KBa2Fe3O6 in Fmmm
functional: r²SCAN
largest single-site spin moment (m_max): 3.520 Bohr magnetons

α-chromium(III) oxide
functional: r²SCAN
largest single-site spin moment (m_max): 2.795 Bohr magnetons
experiment: ordered moment 2.76 μB (corundum, for Cr, extrapolated to 0 K)

Ag8CrO6 in P63cm
functional: PBE+U
largest single-site spin moment (m_max): 1.910 Bohr magnetons

BaMnSb2 in I4/mmm, +1.5% [110] uniaxial strain, lateral dimensions fixed
functional: r²SCAN
largest single-site spin moment (m_max): 4.169 Bohr magnetons
strain energy: 1.517 meV/atom
stress along the uniaxial loading direction (positive for tension): 1.101 GPa
experiment: BaMnSb2 (I4/mmm): ordered moment 3.95 μB (for Mn, at 4 K, by neutron diffraction, on a single crystal)

TiCr2Ge6 in C222, (001) biaxial strain, ε = -4.5%
functional: r²SCAN
largest single-site spin moment (m_max): 2.099 Bohr magnetons

Cs2CoP2O7 in P-421m
functional: PBE+U
largest single-site spin moment (m_max): 2.740 Bohr magnetons

BaEuV2O6 in P4/mmm
functional: PBEsol
largest single-site spin moment (m_max): 6.418 Bohr magnetons

Cr2AlF9 in Cmcm
functional: PBE+U
largest single-site spin moment (m_max): 2.890 Bohr magnetons